Calculated properties

Calculations on HgSnS2 (R3m, rhombohedral) with PET-OMAD-S (machine-learned potential) yield a polycrystalline shear modulus in the Voigt-Reuss-Hill approximation of 13.64 GPa, a Hill-averaged Young's modulus of 36.83 GPa, a Poisson's ratio (Hill) of 0.350, a longitudinal sound speed in the polycrystalline material of 3.068 km s⁻¹, a transverse sound velocity v_t of the polycrystalline aggregate of 1.474 km s⁻¹ and a Debye temperature from elastic constants of 167.9 K. With LDA, we obtain for C40 CrSi2 (P6222) a cell volume per atom of 11.5 A^3/atom. Measurements on it find a volume of 12.02 Å³/atom (diffraction). With vdW-DF-C09, we obtain for iron(III) arsenate (I4_1md, tetragonal) (remark: doubtful: it includes the strain energy of another functional's geometry) a ΔH_f of -1.31 eV/atom. Experimentally, FeAsO4 (P21/c) has a formation enthalpy of -899 kJ/mol, or -1.553 eV/atom (298.15 K, calorimetry). With ωB97X, we obtain for PbSeS (Ima2, orthorhombic) a cell volume per atom of 26.7 A^3/atom. Calculations on VPt3 (Pm-3m) with CHGNet 0.3.0 (machine-learned potential) yield a cell volume per atom of 15.0 A^3/atom. As measured, it has a volume of 14.59 Å³/atom (diffraction). Calculations on YCdCsF6 (P312, trigonal) with PET-MAD-S 1.6 (machine-learned potential) yield a polycrystalline shear modulus in the Voigt-Reuss-Hill approximation of 9.22 GPa, a Hill-averaged Young's modulus of 24.88 GPa, an elastic stiffness coefficient c11 of 52.70 GPa, an elastic stiffness coefficient c12 of 35.83 GPa, an elastic stiffness coefficient c13 of 18.00 GPa and an elastic stiffness coefficient c33 of 26.20 GPa. With r2SCAN, we obtain for cadmium silicon diphosphide (I-42d, tetragonal) (+3.6% uniaxial strain along [110], other dimensions held) an average nearest-neighbor distance of 2.350 Å, a minimum first-shell coordination distance d_min of P of 2.271 Å and a maximum first-shell P–neighbour separation r_max of 2.628 Å. Calculations on AuRuZrMg (P4mm, tetragonal) with PET-OMat-S (machine-learned potential) (remark: without LO-TO splitting) yield a highest Γ-point phonon frequency of 304 cm-1. With PET-OMAD-S (machine-learned potential), we obtain for Tl3SbSe3 (R3m) (remark: without LO-TO splitting) a highest Γ-point phonon frequency of 190 cm-1. Calculations on Co2FePd5 (I4/mmm) with HSE06 (remark: without LO-TO splitting) yield a highest Γ-point phonon frequency of 221 cm-1. With PET-MAD-S 1.6 (machine-learned potential), we obtain for Al5Ga2Ag (Fmmm, orthorhombic) (remark: without LO-TO splitting) a highest Γ-point phonon frequency of 318 cm-1. Calculations on InCuY2 (P4/mmm, tetragonal) with HSE06 yield an average DOS within approximately ±0.2 eV of the Fermi level of 0.449 states/eV per atom. With r2SCAN, we obtain for YCo4Sn (Cmmm) a cell volume per atom of 15.8 A^3/atom. Calculations on GeSn5C2 (P3m1, trigonal) with HSE06 yield a calculated bandgap energy of 0.00 eV. With PBEsol, we obtain for BaAl2O4 (P6322) (+1.5% uniaxial strain along [1-100], other dimensions held) a lowest Γ-point phonon frequency excluding acoustic modes (imaginary reported as negative) of 15.94 cm-1. With HSE06, we obtain for AgZrHf2N (P4/mmm, tetragonal) an average DOS within approximately ±0.2 eV of the Fermi level of 0.338 states/eV per atom. Calculations on SbCl2Br (P1) with rVV10 yield a cell volume per atom of 32.5 A^3/atom. Calculations on Pb2MgBr5Cl (Cm, monoclinic) with PBEsol+D3(BJ) (remark: doubtful: it includes the strain energy of another functional's geometry) yield a ΔH_f of -1.34 eV/atom. Calculations on NaYSe2 (R-3m) with PBEsol yield a calculated smallest valence-to-conduction band gap at the same k-point of 2.669 eV. Calculations on B3 aluminum monophosphide (+1% uniaxial strain along [110]) with PET-OMAD-S (machine-learned potential) yield an E(ε) − E(0) of 0.666 meV per atom and a σ (uniaxial, tension positive) of 1.089 GPa. Calculations on ZnCd6S7 (R3m, rhombohedral) with PBEsol yield a harmonic average of the effective mass of holes over crystal directions of 0.305 m_e, a polycrystalline shear modulus in the Voigt-Reuss-Hill approximation of 18.73 GPa, a Hill-averaged Young's modulus of 51.11 GPa, an elastic stiffness coefficient c11 of 91.77 GPa and an elastic stiffness coefficient c12 of 48.67 GPa. Calculations on Nb2Ta2Ti (C2/m, monoclinic) with HSE06 yield a cell volume per atom of 17.8 A^3/atom. Calculations on PdCaF6 (Fm-3m, cubic) with r2SCAN+SOC yield a ΔH_f of -2.50 eV/atom. Calculations on InK2RbCl4 (P2/m, monoclinic) (+1.5% biaxial strain in the (001) plane) with PBEsol yield an E(ε) − E(0) of 0.959 meV per atom and a mean in-plane stress σ_∥ (positive = tensile) of 0.320 GPa. Calculations on magnesium metastannate (R-3c, rhombohedral) with PBEsol yield a cell volume per atom of 11.5 A^3/atom. With r2SCAN, we obtain for ZrTiO4 (I41md) a density of 4.838 g/cm^3, an average nearest-neighbor distance of 1.969 Å, a cell length a of 6.696 Å, a lattice parameter c of 6.219 Å and a mean bond length between the Zr site and its 6 nearest neighbours of 2.090 Å. As measured, ZrTiO4 (orthorhombic, Pbcn) has a density of 5.15 g/cm³ (theoretical density from unit cell). With HSE06, we obtain for Al3CuTa2 (R-3m, rhombohedral) a calculated bandgap energy of 0.00 eV. With r2SCAN, we obtain for InTiHf3 (Imm2, orthorhombic) a lowest Γ-point phonon frequency excluding acoustic modes (imaginary reported as negative) of 53.25 cm-1. Calculations on GaLi3 (Fm-3m, cubic) (-3.6% biaxial strain in the (110) plane) with PBEsol yield a calculated bandgap energy of 0.00 eV. Calculations on ZnC4H4Se4 (C2, monoclinic) with r2SCAN+D3(BJ)-ATM (remark: doubtful: it includes the strain energy of another functional's geometry) yield a ΔH_f of 0.05 eV/atom. Calculations on Ni2CuGa (P4/mmm) (+4.5% shear strain between [110] and [001]) with PBEsol yield a lowest Γ-point phonon frequency excluding acoustic modes (imaginary reported as negative) of 159.0 cm-1. Calculations on Y6Zn3AlGa2 (Immm) (+2.4% uniaxial strain along [001]) with PET-OMat-S (machine-learned potential) yield a cell volume per atom of 23.2 A^3/atom.